| compound | space group | case | method | result | measured |
|---|---|---|---|---|---|
| rhombohedral Na2CoSnI6 | R3 | - | mTASK | maximum local spin moment 2.618 Bohr magnetons | - |
| tetragonal Ag2CoSnS4 | I-42m | - | r²SCAN-L | maximum local spin moment 2.331 Bohr magnetons | - |
| Sr2CuAgF8 | Fmmm | - | r²SCAN+D3(BJ) | maximum local spin moment 0.776 Bohr magnetons | - |
| tetragonal Fr2RhF5 | P4/mmm | -3% biaxial strain in the (001) plane, other dimensions held | r²SCAN-L | maximum local spin moment 0.000 Bohr magnetons | - |
| Cs2KMoBrF5 | I4mm | -1.5% biaxial strain in the (001) plane | HSE06 | maximum local spin moment 1.978 Bohr magnetons; E(ε) − E(0) 1.005 meV atom⁻¹; mean biaxial stress (tension positive) -0.382 GPa | - |
| triclinic CuV2O6 | P-1 | +1% uniaxial strain along [001] | SCAN+rVV10 | maximum local spin moment 0.684 Bohr magnetons | unstrained CuV2O6 (triclinic, P-1): ordered moment 0.7 μB (for Cu, 0 K, powder neutron diffraction with NMR extrapolation) |
| hexagonal MnTe | P63mc | on the lattice of CdTe | r²SCAN | maximum local spin moment 4.701 Bohr magnetons | unstrained MnTe (NiAs type, P63/mmc): ordered moment 5 μB (for Mn) |
| orthorhombic MgVO3 | Cmcm | +1.6% biaxial strain in the (100) plane, other dimensions held | PBEsol+U | maximum local spin moment 1.045 Bohr magnetons | - |